We ran HSE06 hybrid DFT on Ca2PtInN in P4/mmm and found that its lowest optical phonon frequency at Γ (imaginary shown as negative) is -70.55 cm⁻¹.
When monoclinic HfSn₃S₆Se₂ in C2/m is calculated with DFT (PBEsol), the elastic Debye temperature θ_D is 248.7 K.
We ran DFT-LDA on tetragonal TaVC₂ in P4/mmm and found that its N(E) within ~0.4 eV of E_F is 0.490 states/eV per atom and its ω_max(Γ) of the simulation cell is 711.8 cm⁻¹.
When monoclinic BiSeI in C2/m is calculated with rVV10, the bulk modulus B is 23 GPa.
When orthorhombic CsH₂I in Pmmn (+1.6% isotropic strain within the (001) plane) is calculated with PET-OMAD-S (machine-learned potential), the strain energy E_s is 0.840 meV per atom and the mean in-plane normal stress in the tension-positive convention is 0.275 GPa.
When orthorhombic AgAuSn₈ in C222 is calculated with r2SCAN meta-GGA (remark: without LO-TO splitting), the ω_max(Γ) is 135 cm⁻¹.
We ran DFT-LDA on monoclinic SnSi₂Ge₃ in Cm (+2% (001) biaxial strain, out-of-plane dimension fixed) (remark: doubtful: the gap is so narrow that the bands may be crossed or inverted) and found that its calculated E_g (direct) is 0.218 eV.
We ran r2SCAN meta-GGA on trigonal NbPt₂SSe₅ in P3m1 (remark: doubtful: it includes the strain energy of another functional's geometry) and found that its heat of formation is -0.60 eV per atom.
We ran MACE-MPA-0 (machine-learned potential) on rhombohedral Ti₂InN in R3̄m and found that its average volume per atom is 14.6 Å3/atom.
We ran DFT (PBEsol) on cubic Na₃TeF in Pm3̄m and found that its calculated E_gap is 2.20 eV.
When PrMnSi in P4/nmm is calculated with PBEsol+DMFT, the maximum long-time d-shell magnetic moment in the paramagnetic phase is 1.808 μ_B, the largest unscreened (instantaneous) d-shell local moment is 2.566 μ_B and the m*/m_band is 3.202.
In the lab, unstrained YPtSb (F-43m) shows a band gap of 0.16 eV (high-temperature resistivity). When YPtSb in F-43m (-2.25% uniaxial strain along [111]) is calculated with DFT-LDA (remark: doubtful: the gap is so narrow that the bands may be crossed or inverted), the calculated E_gap is 0.10 eV.